Computed values

Ge1 La4 Ru4 Si3 [I4mm] by r2SCAN => electronic DOS in a window of about ±0.4 eV centered on the Fermi energy 0.655 states/eV per atom
Li1 Ni2 P2 [I4/mmm] by optB88-vdW => minimum optical phonon frequency ω_min at the Γ point (imaginary modes negative) 147.8 cm^-1
As1 Nb4 P3 [C2], -0.75% equibiaxial strain in (001) by PBEsol => electronic DOS in a window of about ±0.2 eV centered on the Fermi energy 0.111 states/eV per atom, E_strained − E_unstrained 2.545 meV atom⁻¹, average in-plane stress (tensile positive) -3.500 GPa
Cs1 Na2 Rb1 S2 [P4mm] by PET-MAD-S 1.6 (machine-learned potential) => minimum optical phonon frequency ω_min at the Γ point (imaginary modes negative) 60.02 cm^-1, lattice thermal conductivity at 300 K, averaged over x, y and z 1.393 W/m·K, κph(300 K) perpendicular to the c axis 1.605 W/m·K, c-axis phonon thermal conductivity κph at T = 300 K 0.968 W/m·K, isotopically pure lattice thermal conductivity κ_pure at 300 K, averaged over x, y and z 1.395 W/m·K
C2 Lu3 [P-3m1] by r2SCAN => electronic DOS in a window of about ±0.2 eV centered on the Fermi energy 0.389 states/eV per atom
Cr1 V4 [R-3m], sheared by +0.75% between the [11-20] and [0001] axes by r2SCAN => mean nearest-neighbour distance 2.508 Å, minimum first-shell distance around V 2.495 Å, longest V bond length in the first coordination shell 2.940 Å
Hg1 La1 Si1 [I41md] by r2SCAN (remark: without LO-TO splitting) => highest-frequency Γ mode without LO–TO splitting 315 cm^-1
O2 Sc6 Ta1 V1 [Fm-3m] by HSE12s (remark: doubtful: the run may have ended in a false, metastable or unconverged electronic or spin state) => minimum optical phonon frequency ω_min at the Γ point (imaginary modes negative) -696.0 cm^-1
C3 Si1 Ti1 V1 [P3m1] by MS2 => electronic DOS in a window of about ±0.2 eV centered on the Fermi energy 0.350 states/eV per atom
ZrPt2O6 [P-31m] by BLYP => effective mass of electrons 0.87 mₑ
Cu2 Mg1 Zn3 [Cmmm] by HSE06 => atomic volume 15.4 A^3/atom
Ag1 Al2 Li1 Se4 [I-4] by SCAN (remark: doubtful: it includes the strain energy of another functional's geometry) => E_form -0.98 eV/atom
C4 Si1 Ti1 V2 [Pmm2] by M06-SX => calculated electronic band gap 0.00 eV
Ge3 Ti2 Zn1 [Amm2] by r2SCAN => atomic volume 15.7 A^3/atom
Ge1 O4 Zr1 [I41/a], +4.5% equibiaxial strain in (001) by HSE06+BSE => n(589 nm) with excitonic effects 2.238
Ag2 Ga1 In1 Te4 [I-4], 2 GPa by r2SCAN (remark: without LO-TO splitting) => highest-frequency Γ mode without LO–TO splitting 207 cm^-1
Hf1 Te6 Ti2 [P-31m] by rVV10 => second-order elastic constant C33 45.51 GPa, second-order elastic constant C44 14.79 GPa, Poisson's ratio (Voigt–Reuss–Hill average) 0.254
Pt1 Sb1 Te1 [Pmn21] by PBEsol => polycrystalline longitudinal sound velocity 3.780 km/s, vt (polycrystal) 1.695 km/s, Debye temperature ΘD from the average sound velocity 196.0 K
Be1 Cd1 Se2 [P-4m2], +1% equibiaxial strain in (001) by PBEsol on HSE06 bands + SOC => 300 K electron mobility averaged over x, y and z 475.6 cm²/Vs, average electron mobility in the strained plane at 300 K 483.7 cm²/Vs, 300 K electron mobility, perpendicular to the plane of strain 459.4 cm²/Vs, μh (300 K, directional average) 103.5 cm²/Vs, mean mobility of holes parallel to the strained plane at 300 K 114.8 cm²/Vs, out-of-plane hole mobility at 300 K (normal to the strain plane) 80.97 cm²/Vs
Pt1 Ta7 [I4/mmm] by WC => electronic DOS in a window of about ±0.2 eV centered on the Fermi energy 0.704 states/eV per atom
Rb1 Se1 Tl1 [R3m] by PBEsol => Debye temperature ΘD from the average sound velocity 112.7 K
MoO3 [P63], +1.2% biaxial strain in the (10-10) plane by r2SCAN => c-axis lattice parameter 4.685 Å, mass density 4.806 g/cm³, mean nearest-neighbour distance 1.757 Å, minimum first-shell distance around Mo 1.755 Å, longest Mo bond length in the first coordination shell 1.759 Å, (10-10) out-of-plane strain -0.575 %; vs observed: unstrained MoO3 (orthorhombic, Pnma): density 4.69 g/cm³
Sn4CdTe5 [I4/m] by PBEsol => calculated electronic band gap 0.00 eV
Li3 P1 Se3 Te1 [Cm] by r2SCAN => minimum optical phonon frequency ω_min at the Γ point (imaginary modes negative) 47.53 cm^-1, mean clamped-ion dielectric constant 5.186, n∞ (orientational average) 2.277
Co1 Mg1 Pt2 [C2/m] by rev-vdW-DF2 => electronic DOS in a window of about ±0.4 eV centered on the Fermi energy 0.958 states/eV per atom, spin polarization P close to the Fermi level -55.12 %, maximum atom-resolved spin moment 1.778 μ_B
TiRhNi2 [I4/mmm], on the lattice of TiRhCu2 by r2SCAN => electronic DOS in a window of about ±0.2 eV centered on the Fermi energy 0.650 states/eV per atom, mean carrier speed at the Fermi energy 2.702 10⁵ m/s, spin polarization P close to the Fermi level -51.03 %, maximum atom-resolved spin moment 0.589 μ_B
La1 Ni2 Y1 [Pm] by r2SCAN => electronic DOS in a window of about ±0.4 eV centered on the Fermi energy 0.736 states/eV per atom, maximum phonon frequency at Γ (simulation cell) 157.6 cm^-1, energy of mixing ΔE_mix (reference states: LaNi and YNi, both in space group Cmcm) 14.26 meV atom⁻¹
CaFeO2 [P4/mmm], on the lattice of CaCuO2 by HSE06 => minimum optical phonon frequency ω_min at the Γ point (imaginary modes negative) -268.8 cm^-1
Zr3TiV2C6 [P3m1] by HSE06 => E_form -0.75 eV/atom
Au1 Ir1 Mo1 V1 [Pmmm] by MS-PBEl => calculated electronic band gap 0.00 eV
As2 Ca4 Cs3 Rb1 Sb2 [I4mm] by PBEsol => effective mass of electrons 0.22 mₑ
YSi2 [Fddd] by r2SCAN => atomic volume 19.2 A^3/atom; vs observed: YSi2 (P6/mmm): volume 17.53 Å³/atom (diffraction)